At the r2SCANh level, rubidium osmium fluoride (RbOsF6) (R-3, #148) (in the KOsF6 lattice) shows a largest local spin magnetic moment μ_spin of 1.702 μ_B. According to vdW-DF, ZrNb2ReS8 (P3m1) (+1.6% biaxial strain in the (0001) plane) (remark: doubtful: a missing or small moment may come from starting with too little spin, or none) has a largest local spin magnetic moment μ_spin of 0.007 μ_B. At the AM05 level, LiRuF6 (R-3) shows a largest local spin magnetic moment μ_spin of 1.952 μ_B. At the rVV10 level, F4 Mo1 N2 (P-1, #2) (+1.6% [100] uniaxial strain, lateral dimensions fixed) shows a largest local spin magnetic moment μ_spin of 1.196 μ_B, a strain energy of 1.662 meV per atom and a σ_uniaxial (tensile > 0) of 2.088 GPa. At the r2SCAN level, Cl2 F2 V1 (P2/c, #13) (at 6 gigapascals) shows a largest local spin magnetic moment μ_spin of 0.905 μ_B. According to HISS, TiWSi2O8 (Imm2) has a largest local spin magnetic moment μ_spin of 0.739 μ_B. According to r2SCAN, RbNiSbF6 (P3) has a largest local spin magnetic moment μ_spin of 1.737 μ_B. According to PBEsol, CrTiSi3C5 (P3m1) (-1% biaxial strain in the (0001) plane) has a largest local spin magnetic moment μ_spin of 1.657 μ_B, a strain energy of 3.078 meV per atom and a ⟨σ∥⟩ (tension positive) of -4.560 GPa. At the HSE12 level, ErPtSb (F-43m) shows a largest local spin magnetic moment μ_spin of 3.023 μ_B. According to HSE06, Ge3 Ni2 O8 (C2/m, #12) has a largest local spin magnetic moment μ_spin of 1.740 μ_B. At the r2SCAN level, strontium copper oxide (SrCu3O4) (Cmmm, #65) (uniaxial strain ε = -0.5% along [010]) shows a largest local spin magnetic moment μ_spin of 0.573 μ_B, a strain energy of 0.296 meV per atom and a σ_uniaxial (tensile > 0) of -1.433 GPa. According to r2SCAN+SOC, ilmenite-type MnNiO3 has a largest local spin magnetic moment μ_spin of 2.743 μ_B and a maximum absolute local orbital moment of 0.077 μ_B. When MnNiO3 (R-3) is measured, the ordered moment is 2.2 μB (for Mn, neutron diffraction). According to HSE06, MoInO4 (I41md) has a largest local spin magnetic moment μ_spin of 0.597 μ_B. According to HSE06, the Co-Ni-Cu compound CoNiCu2 (I-4m2, #119) has a largest local spin magnetic moment μ_spin of 1.978 μ_B. According to r2SCAN0, orthorhombic copper metagermanate (Pmma, #51) (remark: not the ground state) has a largest local spin magnetic moment μ_spin of 0.783 μ_B. According to LDA, CaMnSi2O6 (R-3) (-3% uniaxial strain along [11-20]) has a largest local spin magnetic moment μ_spin of 4.550 μ_B. According to B1WC, CuSiO3 (copper(II) metasilicate) (Pmma, #51) (remark: not the ground state) has a largest local spin magnetic moment μ_spin of 0.711 μ_B. According to HISS, FeC2N2S2 (C2/m) (+0.75% uniaxial strain along [100]) (remark: not the ground state) has a largest local spin magnetic moment μ_spin of 3.500 μ_B. Measurements on unstrained FeC2N2S2 (C2/m) find an ordered moment of 4.95 μB (for Fe, 10 K, neutron powder diffraction). According to PBEsol+SOC, NiO (nickelous oxide) (R-3m, #166) (-3% [1-100] uniaxial strain, lateral dimensions fixed) has a largest local spin magnetic moment μ_spin of 1.235 μ_B and a maximum absolute local orbital moment of 0.114 μ_B. In the lab, unstrained NiO (rhombohedral, R-3m) shows an ordered moment of 2 μB (for Ni, neutron diffraction). According to PBEsol+SOC, nickel platinum bromide (NiPtBr6) (R-3, #148) (remark: not the ground state) has a largest local spin magnetic moment μ_spin of 1.192 μ_B and a maximum absolute local orbital moment of 0.114 μ_B. At the LDA level, the Sc-Ni-Bi compound ScNiBi (F-43m, #216) (in the YNiBi lattice) shows a largest local spin magnetic moment μ_spin of 0.000 μ_B. At the HSE06+D3 level, O (P42/mnm) (at 4.5 GPa) shows a largest local spin magnetic moment μ_spin of 0.830 μ_B. According to PBEsol, YCrF6 (Fm-3m) (on the lattice of YTiF6) has a largest local spin magnetic moment μ_spin of 2.520 μ_B. At the OFR2 level, lithium uranium oxide (Li3UO4) (I4/mmm, #139) shows a largest local spin magnetic moment μ_spin of 1.050 μ_B. At the LAK level, α-sodium ferrite (R-3m, #166) (remark: not the ground state) shows a largest local spin magnetic moment μ_spin of 4.151 μ_B. In the lab, NaFeO2 (β, Pna21) shows an ordered moment of 4.2 μB (for Fe, 290 K). At the LC-ωPBE level, K2GaCoO4 (Pm) (on the lattice of K2AuCoO4) shows a largest local spin magnetic moment μ_spin of 1.835 μ_B. At the HSE06+D3(BJ) level, ordered CuBr1.5Cl0.5 (Pm, #6) shows a largest local spin magnetic moment μ_spin of 0.600 μ_B. According to LDA+U, ZrVBr6 (P-31m) has a largest local spin magnetic moment μ_spin of 2.531 μ_B. At the r2SCAN level, rhombohedral NiF3 (R-3c) shows a largest local spin magnetic moment μ_spin of 0.960 μ_B. According to LDA+U, Sr2FeO2F2 (I4/mmm) has a largest local spin magnetic moment μ_spin of 3.600 μ_B. At the r2SCAN level, Na2MoOF5 (I4mm) shows a largest local spin magnetic moment μ_spin of 0.533 μ_B. At the r2SCAN+rVV10 level, calcium indium vanadium fluoride (CaInVF6) (P312, #149) (uniaxial strain ε = -1.5% along [0001]) shows a largest local spin magnetic moment μ_spin of 1.646 μ_B.